Eu<sub>2</sub>Rh<sub>5</sub>B<sub>4</sub> [Fmmm] | PBE+U | unit cell dimension a 5.550 Å | b-axis length 10.07 Å | lattice parameter c 11.27 Å [expt.: a = 5.492, b = 9.914, c = 11.237 Å (diffraction, on the paper's own axes)]
Ca3PbF8 [P4/mmm] | PET-MAD-S 1.6 (machine-learned potential) | V/N 14.4 Å^3/atom
Ag<sub>2</sub>BiO<sub>3</sub> [Pc], sheared by +2.25% between the [100] and [010] axes | r²SCAN | m<sub>e</sub>* 1.80 m_e
rhombohedral Sb [R-3m] | PBE | V/N 31.8 Å^3/atom [expt.: volume 29.99 Å³/atom (78 K, diffraction)]
2H-SiC [P6<sub>3</sub>mc] | Vashishta (force field) | ΔE relative to P3m1 9.23 meV/atom
HfZrO<sub>4</sub> [Pc], under uniaxial strain of -0.8% in the [001] direction | PBE | calculated direct gap E<sub>g</sub>,dir 4.223 eV
ReNiPt4Ga2 [R-3m] | PBEsol (remark: doubtful) | magnetic moment per atom 0.18 Bohr magnetons per atom
Sn2CGe [P-4m2], at 6 GPa | PBE+D3(BJ)+SOC | electronic density of states near the Fermi level (within about 0.2 eV) 0.149 states/eV per atom
InSb-I, (001) in-plane biaxial strain of -1.5% | PET-OMat-S (machine-learned potential) | V/N 36.1 Å^3/atom [expt.: unstrained InSb (F-43m): volume 34.12 Å³/atom (diffraction)]
fcc Cu | GFN1-xTB (tight binding) | Hill-averaged shear modulus G<sub>H</sub> 16.70 GPa | Young's modulus E in the Hill approximation 46.51 GPa | elastic constant C<sub>11</sub> 85.61 GPa | elastic constant C<sub>12</sub> 65.51 GPa | elastic constant C<sub>44</sub> 23.46 GPa [expt.: shear modulus 48.3 GPa (293 K, 99.9% purity), Young's modulus 129.8 GPa (fcc), C11 168 GPa (fcc, single crystal), C12 123 GPa (fcc, single crystal, 298 K), C44 75.1 GPa (fcc, single crystal, 298 K)]
Nb2WMo [Pmm2] | PBE | longest center-to-vertex distance in the Nb coordination polyhedron 3.282 Å
ThSi [P63/mmc], started as wurtzite | WC | electronic density of states near the Fermi level (within about 0.2 eV) 0.346 states/eV per atom | avg. Fermi velocity v<sub>F</sub> 2.688 10⁵ m/s
cubic perovskite LaAlO<sub>3</sub>, (110) in-plane biaxial strain of +3% | PBE | V/N 11.6 Å^3/atom [expt.: unstrained LaAlO3 (Pm-3m): volume 11.08 Å³/atom (diffraction)]
Ag2ClBr [Imma] | GFN1-xTB (tight binding) | V/N 23.5 Å^3/atom
MgZn<sub>3</sub>S<sub>4</sub> [P3m1], (0001) in-plane biaxial strain of -0.75% | PBEsol | unit cell dimension a 3.803 Å | lattice parameter c 12.65 Å | ρ 3.654 g/cc | mean nearest-neighbor separation 2.327 Å | shortest Mg–neighbor distance in the first coordination shell 2.385 Å | longest center-to-vertex distance in the Mg coordination polyhedron 2.452 Å
CdZnSn<sub>2</sub>O<sub>6</sub> [R3], (10-10) in-plane biaxial strain of -0.75% | LDA | m<sub>e</sub>* 0.19 m_e